Crystal & Symmetry & Case & Theory & Remark & Result & experiment \\
\hline
Hf4PdHg & P4/mmm, no. 123 & - & PBEsol & without LO-TO splitting & top zone-centre optical mode 164 1/cm & - \\
2H-WS2 & - & - & r2SCAN+D3(BJ) & - & volume per atom 18.0 A^3/atom & volume = 17.68 Å³/atom (diffraction) \\
YbNi2Si2 & I4/mmm, no. 139 & -0.75% biaxial strain in the (100) plane & MACE-MPA-0 (machine-learned potential) & without LO-TO splitting & top zone-centre optical mode 351 1/cm & - \\
Y2S2Te & Immm, no. 71 & - & HSE06 & - & theoretical band gap 2.64 eV & - \\